| Crystal | Space group | Case | Functional | Remark | Result | expt. |
|---|---|---|---|---|---|---|
| spinel MgIn2O4 | - | - | PET-MAD-S 1.6 (machine-learned potential) | - | shear modulus (Hill average) 62.53 GPa; Young's modulus (Hill average) 164.8 GPa; elastic constant C11 211.5 GPa; elastic constant C12 119.6 GPa; elastic constant C44 76.89 GPa; Poisson's ratio (Hill average) 0.317 | - |
| SbZn3 | Pm-3m, cubic | - | PET-OMAD-S (machine-learned potential) | - | bulk modulus 85 GPa | - |
| wurtzite Si0.5Ge0.5 | - | - | PET-OMat-S (machine-learned potential) | - | volume 21.9 Å³/atom | - |
| BaSrTi2O6 | P4mm | +1.6% biaxial strain in the (001) plane | r2SCAN | - | energy relative to the unstrained cell 6.275 meV/atom; mean in-plane stress, positive in tension 4.985 GPa | - |
| ZnIn2GeO6 | P-6m2, hexagonal | - | r2SCAN | - | volume 12.0 Å³/atom | - |
| WMo3Se3Te5 | Pm | -1.5% biaxial strain in the (001) plane | PBE+D3(BJ) | - | volume 22.4 Å³/atom | - |
| SnAu3 | I4/mmm, tetragonal | - | PET-OMat-S (machine-learned potential) | - | elastic constant C11 105.3 GPa; elastic constant C12 86.35 GPa; elastic constant C13 87.20 GPa; elastic constant C33 121.2 GPa; elastic constant C44 6.61 GPa | - |
| Ta2O5 | I4/mmm, tetragonal | - | SevenNet-l3i5+D3(BJ) (machine-learned potential) | - | energy relative to the Cm structure 128.4 meV/atom | - |
| Sr3FeIrO6 | R-3c, rhombohedral | - | PBEsol | doubtful: the gap is so narrow that the bands may be inverted | electron effective mass 0.48 m_e | - |
| ordered Cd0.5Zn0.5Se | P-4m2, tetragonal | - | CHGNet 0.3.0 (machine-learned potential) | - | volume 26.6 Å³/atom | - |
| BiFeO3 | R3c, rhombohedral | -1.5% biaxial strain in the (0001) plane, other dimensions held | PET-OMat-S (machine-learned potential) | not the ground state | energy relative to the unstrained cell 6.067 meV/atom; mean in-plane stress, positive in tension -5.218 GPa | - |
| Sn3PtS7Se | R3m, rhombohedral | +1% uniaxial strain along [0001] | PBEsol | - | hole mass (harmonic mean over directions) 0.886 m_e; energy relative to the unstrained cell 0.673 meV/atom; uniaxial stress, positive in tension 0.936 GPa | - |
| GaAlN2 | P3m1 | P3m1 order with 12% unlike pairs | HSE06 | - | calculated band gap 3.56 eV | - |
| ZrSnS4 | - | sheet | AM05 | - | ionization potential 6.49 eV | - |
| Ba2PbHfO6 | P4/mmm, tetragonal | - | optB88-vdW+U | - | calculated smallest direct gap 1.296 eV | - |
| CuSbS2 | Pnma, orthorhombic | - | PET-OMAD-S+D3(BJ) (machine-learned potential) | - | formation energy -0.37 eV/atom | formation enthalpy -126.9 kJ/mol (powder, 298 K, EMF with a Cu+ solid electrolyte) |
| CaZn2Sb2 | P-3m1, trigonal | - | LDA | - | lattice constant a 4.369 Å; lattice constant c 7.243 Å; density 5.746 g/cm³; mean distance to the nearest neighbour 2.744 Å; shortest distance from Zn to its first shell of neighbours 2.647 Å; longest distance from Zn to its first shell of neighbours 2.736 Å | a = 4.441 Å |
| NaTaN2 | R-3m | +4.5% biaxial strain in the (0001) plane, other dimensions held | r2SCAN | - | energy relative to the unstrained cell 72.61 meV/atom; mean in-plane stress, positive in tension 19.79 GPa | - |
| CaCNP | R3m, rhombohedral | - | PET-OMat-S (machine-learned potential) | - | volume 20.4 Å³/atom | - |
| ordered Ba0.5Ca0.5F2 | R-3m, rhombohedral | - | HSE06@PBE | - | calculated band gap 8.60 eV | - |
| PtS | P42/mmc, tetragonal | +1% biaxial strain in the (001) plane | optB88-vdW | without LO-TO splitting | highest zone-center phonon 458 cm-1 | - |
| SnSiGe2 | Cm | - | GFN1-xTB (tight binding) | - | volume 25.2 Å³/atom | - |
| HfTi3Si8 | Amm2 | -3% biaxial strain in the (100) plane | PBE | - | calculated band gap 0.00 eV | - |
| TmYAg2 | Fm-3m | +0.75% biaxial strain in the (111) plane | MACE-MPA-0 (machine-learned potential) | - | volume 24.0 Å³/atom | - |
| Nb4AsP3 | C2 | -3% uniaxial strain along [010], other dimensions held | PBE | - | mean distance to the nearest neighbour 2.523 Å; shortest distance from Nb to its first shell of neighbours 2.503 Å; longest distance from Nb to its first shell of neighbours 2.570 Å | - |
| Ga2SbBi | P4mm, tetragonal | - | PET-OMat-S (machine-learned potential) | doubtful: it includes the strain energy of another functional's geometry | formation energy 0.07 eV/atom | - |
| Mg4Al6O12S | I-43m, cubic | - | PBE | - | lowest optical phonon at the zone centre (negative if imaginary) 153.3 cm⁻¹; mean electronic relative permittivity 2.770; long-wavelength refractive index (mean over directions) 1.664; birefringence (extraordinary less ordinary index) 0.000 | - |
| Hf3VO8 | C2/m, monoclinic | +3% uniaxial strain along [010] | PBEsol | doubtful | density of states within about 0.4 eV of the Fermi level 0.256 states/eV per atom; spin polarisation near the Fermi level 98.45 % | - |
| InC | Fm-3m, cubic | - | MACE-MPA-0 (machine-learned potential) | - | bulk modulus 100 GPa | - |
| TiWN2 | P4/mmm | - | PBE | - | volume 9.9 Å³/atom | - |
| Al3GaP4 | P-43m | -1.5% uniaxial strain along [001] | HSE06@PBE | - | calculated smallest direct gap 2.163 eV | - |
| ordered MoSe0.5Te1.5 | Imm2, orthorhombic | - | LDA | - | volume 23.4 Å³/atom | - |